Computed values

[PET-OMat, harmonic, on a structure that the potential relaxed and DFT didn't] MnCoNiLi3O6 (#5) (remark: without LO-TO splitting): maximum zone-center phonon frequency (no LO-TO splitting) = 567 cm^-1
[rVV10] rutile MgF2 (P42/mnm) (remark: without LO-TO splitting): maximum zone-center phonon frequency (no LO-TO splitting) = 503 cm^-1 [experiment: highest zone-centre phonon = 511.2 cm⁻¹ (rutile, single crystal, 300 K, Raman spectroscopy)]